{"compound": "cuprite copper(I) oxide", "system": "fluorine-on-oxygen substitution, 1 in every 8 substituted", "method": "DFT (PBE)", "calculated HOMO-LUMO gap [eV]": 0.000}
{"compound": "VW2CN2", "space_group": "Amm2", "method": "DFT (PBEsol)", "lattice parameter along the a axis [Å]": 2.780, "unit-cell edge length b [Å]": 2.842, "unit cell dimension c [Å]": 14.66, "crystallographic density Dx [g/cc]": 13.15, "avg. NN distance rNN [Å]": 2.133, "closest atom–atom distance [Å]": 2.113}
{"compound": "ordered AlP0.5As0.5", "space_group": "R3m", "system": "(11-20) surface plane, 7.9 Å thick film", "method": "PBE+D3(BJ)", "electron affinity χ [eV]": 4.36}
{"compound": "MnIrSi", "space_group": "Pnma", "method": "DFT (PBE)", "ΔEf [eV/atom]": -0.54}
{"compound": "magnesium phosphide (Mg3P2)", "space_group": "P-3m1", "system": "(11-20) surface plane, 6.2 Å thick film", "method": "DFT (PBE)", "remark": "doubtful: it includes the strain energy of another functional's geometry", "E_surf [J m-2]": 0.89}
{"compound": "Ta2AsP", "space_group": "Imm2", "system": "(010) surface, 5.1 Å film", "method": "DFT (r2SCAN)", "density of states within about 0.2 eV of the Fermi energy [states/eV per atom]": 0.755}
{"compound": "cobalt disulfide (CoS2)", "space_group": "Pa-3", "method": "MACE-MPA-0 (machine-learned potential)", "mean atomic volume [Å³ per atom]": 13.5, "lab value": "volume 14.16 Å³/atom (295 K, diffraction)"}
{"compound": "AlSb", "space_group": "F-43m", "method": "PET-OMat-S (machine-learned potential)", "G_VRH [GPa]": 28.39, "VRH Young's modulus [GPa]": 71.45, "elastic stiffness c11 [GPa]": 75.32, "elastic stiffness c12 [GPa]": 36.25, "elastic stiffness c44 [GPa]": 36.48, "Poisson's ratio (Voigt–Reuss–Hill average)": 0.258, "lab value": "shear modulus 32.5 GPa (isotropic average), Young's modulus 83 GPa (polycrystal, 298 K), C11 89.39 GPa (sphalerite, 300 K, ultrasonic wave propagation), C12 44.3 GPa (300 K), C44 41.5 GPa (300 K), Poisson's ratio 0.33 (zincblende)"}
{"compound": "Al6P3As2Sb", "space_group": "C2", "system": "(100) surface plane, 6.0 Å thick film", "method": "LAK", "calculated electronic band gap [eV]": 0.41}
{"compound": "B35 iron germanide", "system": "(10-10) surface plane, 7.1 Å thick film", "method": "DFT (PBEsol)", "electron work function [eV]": 4.60}
{"compound": "Au4Pb2P3Sb", "space_group": "Cm", "method": "DFT (PBEsol)", "ΔEf [eV/atom]": -0.03}
{"compound": "ordered K2Se0.75S0.25", "space_group": "Pm-3m", "method": "PBEsol+D3", "effective mass of electrons [m_e]": 0.33}
{"compound": "huebnerite manganese(II) tungstate", "system": "(001) surface plane, 10.0 Å thick film", "method": "DFT (PBE)", "calculated electronic band gap [eV]": 0.98}
{"compound": "TiSnTe4", "space_group": "Imma", "system": "(110) surface plane, 5.7 Å thick film", "method": "AM05", "remark": "doubtful: it includes the strain energy of another functional's geometry", "E_surf [J m-2]": 0.21}
{"compound": "HfTiSi4", "space_group": "Amm2", "system": "(010) surface, 7.2 Å film", "method": "PW91", "electron work function [eV]": 4.54}
{"compound": "V2MnFe", "space_group": "P4/mmm", "method": "DFT (PBEsol)", "total magnetic moment per atom [μB per atom]": 0.12}
{"compound": "Y2ScInN4", "space_group": "P4mm", "method": "PET-OMat-S (machine-learned potential)", "ΔEf [eV/atom]": -1.28}
{"compound": "ordered Ga0.5Al0.5P", "space_group": "P3m1", "system": "(11-20) surface plane, 7.8 Å thick film", "method": "PW91", "remark": "doubtful: it includes the strain energy of another functional's geometry", "E_surf [J m-2]": 0.77}
{"compound": "TaWMo", "space_group": "P3m1", "system": "(11-20) surface plane, 6.8 Å thick film", "method": "DFT (PBE)", "density of states within about 0.2 eV of the Fermi energy [states/eV per atom]": 0.988}
{"compound": "ZrTa2C3", "space_group": "Pmmn", "system": "(010) surface plane, 9.1 Å thick film", "method": "rev-vdW-DF2", "electron work function [eV]": 3.81}
{"compound": "selenium (Se)", "space_group": "P3_121", "system": "neutral lattice vacancy, relative to the pure elements, supercell of 27 atoms", "method": "PBE+D3(BJ)", "remark": "doubtful: it includes the strain energy of another functional's geometry", "defect formation energy [eV]": 1.29}
{"compound": "L12 AgPt3", "method": "DFT (PBE)", "density of states within about 0.4 eV of the Fermi energy [states/eV per atom]": 0.928, "Drude ħω_p (rms average over x, y and z) [eV]": 6.362, "orientationally averaged ρλ figure of merit [10⁻¹⁶ Ω m²]": 6.843, "enthalpy of mixing ΔH_mix with respect to pure Fm-3m platinum and Fm-3m silver [meV per atom]": 32.88}
{"compound": "fcc platinum", "method": "WC", "remark": "doubtful", "density of states within about 0.4 eV of the Fermi energy [states/eV per atom]": 1.570}
{"compound": "CuAu-type NaBi", "system": "(110) surface plane, 12.0 Å thick film", "method": "DFT (PBEsol)", "E_surf [J m-2]": 0.36}
{"compound": "Ti3IrSi4", "space_group": "Pm", "method": "DFT-LDA", "lattice parameter along the a axis [Å]": 4.858, "unit-cell edge length b [Å]": 3.737, "unit cell dimension c [Å]": 6.084}
{"compound": "ordered Ta0.5Nb0.5C", "space_group": "P-6m2", "system": "(11-20) surface plane, 3.7 Å thick film", "method": "DFT-LDA", "remark": "doubtful: it includes the strain energy of another functional's geometry", "E_surf [J m-2]": 2.53}
{"compound": "TlIn", "space_group": "R-3m", "system": "(10-10) surface, 5.0 Å film", "method": "DFT (PBE)", "E_surf [J m-2]": 0.32}
{"compound": "cotunnite-type calcium hydride", "method": "PBE+D3", "remark": "doubtful: it includes the strain energy of another functional's geometry", "ΔEf [eV/atom]": -0.62, "lab value": "formation enthalpy -45.1 kcal/mol, or -0.652 eV/atom (orthorhombic, C29 type)"}
{"compound": "wurtzite gallium antimonide", "space_group": "P6_3mc", "system": "(10-10) surface plane, 14.9 Å thick film", "method": "WC", "remark": "doubtful: it includes the strain energy of another functional's geometry", "E_surf [J m-2]": 0.47}
{"compound": "Sc5InO9", "space_group": "Cm", "method": "DFT (PBE)", "remark": "doubtful", "effective mass of electrons [m_e]": 1.13}
{"compound": "NiAs-type chromium monotelluride", "space_group": "P6_3/mmc", "system": "(10-10) surface plane, 7.2 Å thick film", "method": "DFT (PBE)", "largest single-site spin moment (m_max) [μ_B]": 3.456}
{"compound": "cubic aluminium phosphide", "system": "(110) surface plane, 9.7 Å thick film", "method": "rSCAN", "remark": "doubtful: it includes the strain energy of another functional's geometry", "E_surf [J m-2]": 1.04}